DFT results

Within r2SCAN, Sn$_3$Si$_5$Ge$_4$ in P31m, #157 is found to have a mean atomic volume of 24.4 Å^3/atom.

Hf$_2$GeSiO$_8$ in I$\bar{4}$, #82 was studied in MACE-MPA-0+D3(BJ) (machine-learned potential), where its mean atomic volume equals 10.1 Å^3/atom.

Within r2SCAN, InAl$_2$SbAs$_2$ in Imm2, #44 is found to have a mean atomic volume of 26.7 Å^3/atom.

beta-InSe was studied in PBE+D3(BJ), where its mean atomic volume equals 29.6 Å^3/atom.

Within MACE-MPA-0 (machine-learned potential), molybdenum cobalt silicide (MoCoSi) in Pnma, #62 is found to have a mean atomic volume of 12.3 Å^3/atom.

titanium niobium vanadium nitride (TiNbVN$_3$) in C2, #5 was studied in r2SCAN, where its mean atomic volume equals 9.7 Å^3/atom.

Within PBE+D3(BJ), MgSiSb$_2$ in Pna2$_1$, #33 is found to have a mean atomic volume of 30.3 Å^3/atom.

Within SevenNet-l3i5 (machine-learned potential), orthorhombic perovskite BaTiO$_3$ is found to have a mean atomic volume of 13.6 Å^3/atom. Measurements on BaTiO3 (Amm2) find a volume of 12.87 Å³/atom (diffraction).

ordered Hf$_{0.5}$Zr$_{0.5}$Si in Pmc2$_1$, #26 was studied in PET-MAD-S 1.6 (machine-learned potential), where its mean atomic volume equals 17.3 Å^3/atom.

Within PET-OMat-S (machine-learned potential), ordered GaP$_{0.5}$As$_{0.5}$ in P3m1, #156 is found to have a mean atomic volume of 22.3 Å^3/atom.

Within PBEsol, ordered ZnS$_{0.6}$Se$_{0.4}$ in R3m, #160 is found to have a mean atomic volume of 20.4 Å^3/atom.

Within PBE, GeO2 in P6422 is found to have a mean atomic volume of 16.8 Å^3/atom. As measured, GeO2 (P42/mnm) has a volume of 9.21 Å³/atom (diffraction).